Calculated properties

Within optB88-vdW, Sr2TeI2 in P-3m1 is found to have a lowest optical phonon at the zone centre (negative if imaginary) of 47.28 cm⁻¹.
Within HSE03, molybdenum hemicarbide in P-3m1 is found to have a volume of 12.3 Å³/atom.
As measured, CuAlO2 (R-3m) has a volume of 10.04 Å³/atom (diffraction). Within DFT (r2SCAN), delafossite copper(I) aluminate in R-3m is found to have a volume of 9.9 Å³/atom.
Mg2YFe2 in I4/mmm was studied in WC, where its density of states within about 0.2 eV of the Fermi level equals 0.733 states/eV per atom, its spin polarisation near the Fermi level equals -25.70 % and its largest spin moment on one atom equals 1.980 μB.